Q: What does DD-RSH-CAM give for cubic KTaO3?
A: The calculated VBM–CBM gap is 4.26 eV.
When it is measured, the band gap is 3.6 eV (powder, diffuse reflectance absorption spectroscopy).

Q: What does r2SCAN+D3(BJ) give for hexagonal TiSe2 (No. 186)?
A: The average volume per atom is 22.2 A^3/atom.
Measurements on TiSe2 (P-3m1) find a volume of 21.80 Å³/atom (diffraction).

Q: What does LDA give for hexagonal Rb2NaBi (No. 194) (on the lattice of K2NaBi)?
A: The incompressibility is 21 GPa.

Q: What does PBEsol+D3(BJ) give for AgZn5 (P4/mmm)?
A: The calculated VBM–CBM gap is 0.00 eV.

Task: estimate the r2SCAN+D3(BJ) result for triclinic C18H10O4 (No. 2).
Answer: average volume per atom 9.8 A^3/atom
Experiment gives C18H10O4 (P-1) a volume of 10.14 Å³/atom (173 K, diffraction).

Task: estimate the r2SCAN result for orthorhombic SrCd6ZnAg3 (No. 38).
Answer: longest Cd–neighbour distance in the first coordination sphere 3.513 Å

Q: What does r2SCAN give for UCuAs2 (P4/nmm) (+1.5% biaxial strain in the (001) plane) (remark: doubtful: differences from other cells or methods may come from unequal k-meshes, smearings or other settings)?
A: The maximum atom-resolved spin moment is 2.239 Bohr magnetons.

Q: What does SCAN+rVV10 give for orthorhombic RbNa2P (No. 59) (remark: doubtful)?
A: The hole effective mass (harmonic mean over directions) is 1.327 m₀.

Task: estimate the r2SCAN result for hexagonal K4Na2PBi (No. 187).
Answer: conduction-band effective mass 0.12 m₀

Q: What does r2SCAN give for orthorhombic Hg2Cd2STe3 (No. 47)?
A: The theoretical density is 8.157 g cm⁻³, the nearest-neighbor distance averaged over all atoms is 2.884 Å, the unit-cell parameter a is 4.146 Å, the unit cell dimension b is 6.053 Å, the c is 8.444 Å and the mean distance d_avg of the 6 nearest atoms from the Cd site is 2.987 Å.

Q: What does PBEsol give for tetragonal Ag2Cu2O3 (No. 141) (at 3 GPa)?
A: The spin polarization near EF is 6.48 %.

Q: What does SCAN+rVV10 give for cubic LaSn2TaO6 (No. 225)?
A: The enthalpy of formation is -2.25 eV atom⁻¹.